Simulation summary

Task: estimate the r2SCAN meta-GGA result for copper(II) oxide (No. 186).
Answer: elastic constant C13 141.9 GPa, elastic constant C33 278.9 GPa, elastic constant C44 16.73 GPa, Poisson's ratio (Hill) 0.435, longitudinal wave velocity of the polycrystalline aggregate 5.520 km/s and isotropic aggregate V_S 1.865 km/s
Measurements on CuO (C2/c) find a Poisson's ratio of 0.31 (polycrystal, measured elastic data extrapolated to full density).